- hexagonal YSc (P-6m2, hexagonal), -0.75% [0001] uniaxial strain: PET-MAD-S 1.6 (machine-learned potential) energy relative to the unstrained cell 0.319 meV/atom, uniaxial stress, positive in tension -0.486 GPa
- Sn3STe2 (P-3m1), -2% uniaxial strain along [0001]: GGA-PBEsol mean transverse strain 0.671 %
- GeTiO4 (Cmmm): GGA-PBE volume 10.3 Å³ per atom
- monoclinic Ga2AlBN4 (Cm, monoclinic), at a pressure of 1.5 GPa: rVV10 mean electron effective mass 0.29 electron masses
- trigonal ordered WS0.75Se1.25 (P3m1, trigonal), -1% isotropic strain within the (0001) plane: PBE+D3(BJ) energy relative to the unstrained cell 3.313 meV/atom, mean in-plane stress, positive in tension -2.697 GPa
- InAlPAs (Pmm2): r2SCAN+D3(BJ) volume 23.8 Å³ per atom
- gamma-nickel(II) orthosilicate, FM ordering: B3LYP net magnetic moment 0.57 μB per atom
- W5Co (Cmmm), at 5 GPa: r2SCAN+rVV10 density of states within about 0.2 eV of the Fermi level 0.594 states/eV per atom, spin polarisation near the Fermi level 7.57 %, largest spin moment on one atom 1.792 μB
- PtNiC (Fdd2): GGA-PBE volume 11.4 Å³ per atom
- trigonal In4Te2SeS (P3m1, trigonal), -0.5% [11-20] uniaxial strain: HSE (remark: doubtful: the step to a band edge, which was taken from another method's bands, may not hold here) calculated smallest direct gap 0.633 eV
- tetragonal mercury indium selenide (I-4, tetragonal): r²SCAN volume 29.5 Å³ per atom [observed: volume 28.00 Å³/atom (diffraction)]
- VFe2Co (P4/mmm), -0.75% uniaxial strain along [100]: GGA-PBEsol (remark: doubtful) density of states within about 0.2 eV of the Fermi level 1.012 states/eV per atom, mean Fermi velocity 2.185 10⁵ m/s, spin polarisation near the Fermi level -62.12 %, largest spin moment on one atom 1.777 μB, energy relative to the unstrained cell 0.381 meV/atom, uniaxial stress, positive in tension -1.355 GPa